RbNa2Si17 (Fd-3m): theory against experiment

Volume. Calculations give 20.04 Å³/atom with DFT (r2SCAN). Measurements give 20.02 Å³/atom (diffraction).

Debye temperature. Calculations give 572 K with DFT (r2SCAN). In the lab it is 400 K (type-II clathrate, single crystal, single-crystal X-ray diffraction).